With r2SCAN+rVV10, we obtain for orthorhombic Sr2RuRhFe2Si4 (C222, #21) a calculated band gap Eg of 0.0 eV.
With DFT (r2SCAN), we obtain for orthorhombic CaSnTi2O6 (Amm2, #38) (remark: doubtful) an electron effective mass m* of 1.37 m_0.
With DFT (r2SCAN), we obtain for hexagonal Ti3Co2Ir3 (P-62m, #189) (under uniaxial strain of -1.2% in the [0001] direction) a lowest ω_opt(Γ) (< 0 if imaginary) of 86.48 cm^-1.
With DFT (PBEsol), we obtain for LaSc4 (I4/mmm) (+2.4% uniaxial strain along [001]) a lowest ω_opt(Γ) (< 0 if imaginary) of 58.09 cm^-1.
With hybrid DFT (HSE06), we obtain for monoclinic Na2In3Br2Cl3 (Cm, #8) a calculated band gap Eg of 2.8 eV.
When ZnTe (F-43m) is measured, the highest zone-centre phonon is 176.8 cm⁻¹ (inelastic neutron scattering at room temperature). Calculations on ZnTe (F-43m) with DFT (PBEsol) (remark: without LO-TO splitting) yield a highest optical phonon frequency at Γ of 182 cm^-1.
Calculations on tetragonal HfZrRu2Sb2 (P-4m2, #115) with optB88-vdW yield a lowest ω_opt(Γ) (< 0 if imaginary) of 85.08 cm^-1.
Calculations on MoCu (P21/m) with DFT (PBEsol) yield an electronic density of states near the Fermi level (within about 0.2 eV) of 0.523 states/eV per atom, a ⟨vF⟩ of 4.643 10⁵ m/s, a directionally averaged bare plasma frequency of 5.619 eV and a product of resistivity and electron mean free path, averaged over directions of 9.194 10⁻¹⁶ Ω m².